Calculated properties

compound & symmetry & system & measured & method & result \\
\hline
Rb2VO3 & Cmcm, #63 & - & - & Boltzmann equation in r2SCAN+U & share of the lattice thermal conductivity that is tunnelling between modes at 300 K by the Boltzmann equation in r2SCAN+U 7.52 %; mean width of the phonons, as a share of their frequency, at 300 K by the Boltzmann equation in r2SCAN+U 2.97 % \\
Ag2TeO3 & P21/c & - & volume = 15.13 Å³/atom (diffraction) & HSEsol & volume 15.0 Å³/atom \\
BaCaGe & Pnma & - & - & HSE06 & calculated least direct gap 0.63 eV; calculated band gap with spin-orbit coupling 0.63 eV; density 4.11 g/cm³; energy above competing phases -39 meV/atom \\
Ni4Ge3Si(0 1 2) surface & P21/m, #11 & no spin & - & r2SCAN & surface energy 1.39 J/m2 \\
Ba3P14 & P21/c, #14 & - & - & r2SCAN & bulk modulus 23 GPa \\
arsenic pentafluoride (AsF5) & P63/mmc, #194 & - & - & r2SCAN+D4 & bulk modulus 13 GPa \\
Sc2NiAs & Amm2, #38 & - & - & r2SCAN+rVV10 & net magnetic moment 0.00 μB/atom \\
Sc2SiTe & R-3m, #166 & - & - & HSE06 & free path beyond which half of the heat is carried at 300 K by the Boltzmann equation in HSE06 30.9 nm; share of the heat-carrying phonons' scattering that is by four-phonon collisions at 300 K by the Boltzmann equation in HSE06 6.9 % \\
La3In7 & Cmmm, #65 & - & - & r2SCAN, for the best-conducting or the mean polarisation & energy of the lowest plasmon for the best-conducting or the mean polarisation 11.75 eV \\
Li2Ag5Ga & Pbam & - & - & r2SCAN & density 7.99 g/cm³; energy above competing phases 20 meV/atom; cohesive energy 2.68 eV/atom; states at Fermi level 0.26 per eV per atom \\
Sn5Te6(1 1 -1) surface & C2/m, #12 & - & - & r2SCAN & surface energy 0.21 J/m2 \\
NaAlTi3O8 & Cm, #8 & - & - & HSE06 & calculated least direct gap 4.52 eV; density 3.85 g/cm³; energy above competing phases 10 meV/atom \\
TmNiGe & Pnma & - & - & r2SCAN & width of the hyperbolic range of photon energy 0.00 eV; chroma C* 6; lightness L* 73; redness a* 2; yellowness b* 6; least plasma energy over polarisations 3.31 eV \\
wurtzite-derived zinc silicon nitride & - & carriers: holes & - & HSE06 without spin-orbit coupling, averaged at 300 K, over all directions & mean hole mass in HSE06 without spin-orbit coupling 1.25 mₑ \\
AgTaWO6 & R3, #146 & - & - & HSE06 & net magnetic moment 0.00 μB/atom \\
wurtzite-derived orthorhombic zinc tin nitride & Pna21, #33 & - & - & Boltzmann equation in the hybrid HSE06 & share of the lattice thermal conductivity that is tunnelling between modes at 300 K by the Boltzmann equation in HSE06 0.55 %; ratio of the best direction's lattice thermal conductivity to the worst's at 300 K by the Boltzmann equation in HSE06 1.08; lattice thermal conductivity in its worst direction at 300 K by the Boltzmann equation in HSE06 44.31 W/(m K); mean width of the phonons, as a share of their frequency, at 300 K by the Boltzmann equation in HSE06 0.43 %; mean lattice thermal conductivity in HSE06 at 300 K 46.0 W/(m K) \\